DFT-HSE06 predicts that LaNiBi<sub>2</sub> in P4/nmm (remark: doubtful: it includes the strain energy of another functional's geometry) has a ΔE<sub>f</sub> of -0.69 eV/atom.

SCAN+rVV10 gives Cu<sub>3</sub>ZnAl<sub>2</sub> in Imma (remark: doubtful: it includes the strain energy of another functional's geometry) a ΔE<sub>f</sub> of -0.25 eV/atom.

WC predicts that AuInGeSe<sub>4</sub> in I-4 has a ΔE<sub>f</sub> of -0.24 eV/atom.

DFT-PBEsol gives TiNi<sub>2</sub>Ga in P4/mmm a ΔE<sub>f</sub> of -0.45 eV/atom. Experimentally, TiNi2Ga (Fm-3m) has a formation enthalpy of -170 kJ/mol, or -0.441 eV per atom (give or take 0.023, by high-temperature direct reaction calorimetry).

DFT-r2SCAN gives BeSnPSb in Cc a ΔE<sub>f</sub> of -0.14 eV/atom.

DFT-HSE06 gives Pt<sub>2</sub>CuGa in P4/mmm a ΔE<sub>f</sub> of -0.63 eV/atom.

SevenNet-l3i5 (machine-learned potential) gives Pb<sub>5</sub>Sn<sub>2</sub>Se<sub>2</sub>Te<sub>5</sub> in R3m a ΔE<sub>f</sub> of -0.42 eV/atom.

AM05 gives Zr<sub>5</sub>TiGa<sub>2</sub>C<sub>2</sub> in Amm2 (remark: doubtful: it includes the strain energy of another functional's geometry) a ΔE<sub>f</sub> of -0.70 eV/atom.

DFT-HSE06 gives Zr<sub>6</sub>GaAl in P-6m2 (remark: doubtful: it includes the strain energy of another functional's geometry) a ΔE<sub>f</sub> of -0.32 eV/atom.

SevenNet-0 (machine-learned potential) predicts that Zr<sub>3</sub>Co<sub>2</sub>Cu in P4/mmm has a ΔE<sub>f</sub> of -0.20 eV/atom.

DFT-r2SCAN gives AgGaTe2 in I4/mcm a ΔE<sub>f</sub> of -0.12 eV/atom. Experimentally, AgGaTe2 (I-42d) has a formation enthalpy of -119.6 kJ/mol (298 K, EMF).

PET-MAD-S 1.6 (machine-learned potential) gives PbSbF<sub>5</sub> in Cc (remark: doubtful: it includes the strain energy of another functional's geometry) a ΔE<sub>f</sub> of -2.54 eV/atom.